Computed values

Task: estimate the vdW-DF3-opt2 result for iridium.
Answer: longitudinal wave velocity vl 5.49 km/s, transverse sound velocity vt 3.20 km/s and Debye characteristic temperature 435 K
Experiment gives it a longitudinal speed of sound of 5.285 km/s (polycrystal, 293 K), a transverse speed of sound of 3.14 km/s (cubic, 0 K) and a Debye temperature of 420 K (calorimetric, fit of specific heat).